r2SCAN gives La3CrAl3Ge2 in P-62m a volume per atom of 22.8 Å³ per atom.
vdW-DF2 predicts that Ga2SiS in I-42d, tetragonal has a volume per atom of 24.0 Å³ per atom.
PET-OMat-S (machine-learned potential) gives SnCdKRb in Amm2, orthorhombic a volume per atom of 41.3 Å³ per atom.
HSE06 predicts that barium digermanide in P6/mmm, hexagonal has a volume per atom of 28.2 Å³ per atom. As measured, BaGe2 (I41/amd) has a volume of 27.76 Å³/atom (diffraction).
r2SCAN+rVV10 gives CuNiZr2 in P21/m, monoclinic a volume per atom of 16.8 Å³ per atom.
r2SCAN predicts that Cu2ZnI4 in I-42m has a volume per atom of 31.4 Å³ per atom.
PBEsol gives ordered Zn0.625Cd0.375Te in P1, triclinic a volume per atom of 35.6 Å³ per atom.
PET-OMAD-S (machine-learned potential) predicts that WNbB in Cmcm, orthorhombic has a volume per atom of 12.7 Å³ per atom.
LDA predicts that Ca2Sc2AlSe6 in C2/m has a volume per atom of 22.7 Å³ per atom.
r2SCAN predicts that Mo2AsP2 in Cm, monoclinic has a volume per atom of 16.1 Å³ per atom.
PBEsol gives ordered Nb2Te0.5S2.5 in Cm, monoclinic a volume per atom of 18.2 Å³ per atom.
PBEsol gives AuAsTe in P21/c a volume per atom of 25.6 Å³ per atom.
PET-OMat-S (machine-learned potential) predicts that Zn8Pt in I4/mmm, tetragonal has a volume per atom of 14.8 Å³ per atom.
r2SCAN gives ordered CdS0.5Se0.5 in I41/amd, tetragonal a volume per atom of 21.6 Å³ per atom.
PBEsol predicts that MgZn2HgSeTe3 in Pm has a volume per atom of 29.2 Å³ per atom.
PBEsol gives Au4Pd3Sc2 in C2/m, monoclinic a volume per atom of 16.4 Å³ per atom.
r2SCAN+rVV10 gives FePbO3 in R-3 a volume per atom of 14.6 Å³ per atom.
r2SCAN-L gives TaWSi in P-62m a volume per atom of 15.4 Å³ per atom.
PBEsol gives Bi3Cs3S3TeSe2 in Cm, monoclinic a volume per atom of 32.3 Å³ per atom.
SevenNet-0 (machine-learned potential) predicts that alumina in P21/c, monoclinic has a volume per atom of 9.8 Å³ per atom. In experiments on Al2O3 (R-3c), the volume is 8.47 Å³/atom (diffraction).
r2SCAN gives ordered ZnSe0.5Te0.375S0.125 in R3m, rhombohedral a volume per atom of 24.4 Å³ per atom.
PBEsol gives AgAlTeSe in I212121 a volume per atom of 26.9 Å³ per atom.
MACE-MPA-0 (machine-learned potential) gives CsRbSrSe2O8 in R3m a volume per atom of 18.1 Å³ per atom.
PBEsol predicts that Ga5ZnLa6 in Immm, orthorhombic has a volume per atom of 25.5 Å³ per atom.
EAM (force field) gives AuTiZr2 in P4/mmm, tetragonal a volume per atom of 20.9 Å³ per atom.
r2SCAN predicts that Y3GeTe2 in Immm has a volume per atom of 28.2 Å³ per atom.
PBEsol predicts that Ag3Sn in Imm2 has a volume per atom of 18.3 Å³ per atom. When Ag3Sn (Pmmn) is measured, the volume is 18.49 Å³/atom (diffraction).
SevenNet-l3i5 (machine-learned potential) predicts that CoNi5Ga2 in I4/mmm has a volume per atom of 11.5 Å³ per atom.
HSE06 predicts that hafnium(IV) nitride in C2/m, monoclinic has a volume per atom of 13.1 Å³ per atom. In experiments on Hf3N4 (I-43d), the volume is 10.75 Å³/atom (diffraction).
HSE06+D3(BJ) predicts that ScHI2 in R3m has a volume per atom of 22.1 Å³ per atom.
rMS-RPBEl gives Sc5As3Se3 in Pmm2, orthorhombic a volume per atom of 31.4 Å³ per atom.
MACE-MPA-0 (machine-learned potential) predicts that Co5Fe in P4/mmm, tetragonal has a volume per atom of 11.1 Å³ per atom.